First-principles data

Calculations on the (010) surface of HfZr2Bi3 (Cmcm) with DFT (r2SCAN) yield an adsorption energy of H by r2SCAN of -0.964 eV.

With hybrid DFT (HSE06), we obtain for Cu$_2$Mn$_3$O$_8$ (#12) a magnetic moment of 0.54 μB per atom.

Calculations on Sb$_{\mathrm{V}}$ in Nb$_9$VO$_{25}$ (#82) with r2SCAN, against HSE06's band edges yield a defect's donor level, below the conduction-band bottom of 2.25 eV and a defect's deepest level, from the nearer band edge of 1.26 eV.

Calculations on Ca on Y's site in Y4Al2O9 (P21/c) with r2SCAN, against HSE06's band edges yield a defect's deepest level, from the nearer band edge of 1.34 eV and a dopant acceptor level above the valence-band top of 1.34 eV.

With hybrid DFT (HSE06), we obtain for Cs$_2$TaNiSe$_4$ (#15) a calculated band gap of 2.44 eV.

With DFT (r2SCAN), we obtain for Zr2N2Se (P63/mmc) a density of 6.27 g/cm³, an energy above competing phases of -155 meV/atom and a cohesive energy of 6.59 eV/atom.

With r2SCAN+rVV10, we obtain for Sc$_5$As$_3$ (#62) an elongation of the equilibrium shape of 1.02, a flatness of the equilibrium shape of 1.06, a share of the equilibrium shape on its main form of face of 24 %, a mean surface energy of the equilibrium shape of 1.422 J/m², a formation energy of a 5 nm particle of -1.051 eV per atom and a sphericity of the equilibrium shape of 0.96.

With r2SCAN+rVV10, we obtain for Cs2BaCl4 (I-42d) a formation energy of -2.60 eV per atom.

Calculations on Zn$_3$In$_2$Se$_6$ (#146) with the study of doping limits (r2SCAN, against HSE06's band edges) yield a n-type doping limit below the conduction-band bottom of 0.18 eV, a p-type doping limit above the valence-band top of 0.76 eV and a lower doping limit of 0.18 eV.

Calculations on sanbornite (barium disilicate) with DFT (r2SCAN) yield a volume of 15.1 Å³ per atom. In the lab, it shows a volume of 15.05 Å³/atom (diffraction).

Calculations on the (0001) surface of YNi4B (P6/mmm) with DFT (r2SCAN) yield an adsorption energy of whole H2 in r2SCAN of -0.30 eV.

With r2SCAN+rVV10, we obtain for Hg3S2F2 (I213) a volume of 18.9 Å³ per atom. In experiments on it, the volume is 19.26 Å³/atom (diffraction).